* Fe3InSi2 (P6/mmm), (11-21) surface: DFT (r2SCAN) electron work function 4.18 eV
* Ag₂CdSiSe₃S (Pc), (101̄) surface plane: DFT (r2SCAN) surface energy γ 0.35 J/m^2
* Ag2GeS3 (Cmc21): hybrid DFT (HSE06) average volume per atom 22.7 Å³ per atom [experiment: volume = 22.06 Å³/atom (diffraction)]
* Zr5In3C (P63/mcm): Meep, on r²SCAN wire-grid PER at 365 nm 23.5 dB, wire-grid polarizer transmittance at 365 nm 65 %
* YAlGeO₅ (Pbam): DFT (r2SCAN) theoretical Kane energy EP of the lowest direct interband transition 3.62 eV
* ZnBe₃Te₄ (R3m): hybrid DFT (HSE06) theoretical min. direct gap 3.27 eV
* CdCr2Te4 (Fd-3m): DFT (r2SCAN) shear modulus 23 GPa, elastic modulus (E) 60 GPa
* Ga2AlAsSe3 (P1), temperature: 300: DFT (r2SCAN) c-axis lattice thermal conductivity at 300 K from the Boltzmann transport equation with r2SCAN 9.99 W/m·K, lattice thermal conductivity enhancement on isotopic purification at 300 K (r2SCAN) 2.4 %
* SrGeTeO₆ (P312): DFT (r2SCAN) highest principal lattice thermal conductivity (LTC) at 300 K from an r2SCAN phonon BTE calculation 12.37 W/m·K
* MnAl₂Si (P4₂/mnm): DFT (r2SCAN) theoretical E_gap 0.53 eV
* NaAs (P2₁/c): DFT (r2SCAN) shear modulus 16 GPa, elastic modulus (E) 40 GPa
* SrWN3 (P21/c): r²SCAN+rVV10 total magnetic moment per atom 0.00 μB/atom